Crystal  Space group  observed  Method  Static k value
α′-NaO5V2  -  static permittivity = 10.2 (single crystal, along a, far-infrared interference fringes at 1.2 THz)  revPBE+D3  12
chalcopyrite CdSiAs2  I-42d  -  RPBE  18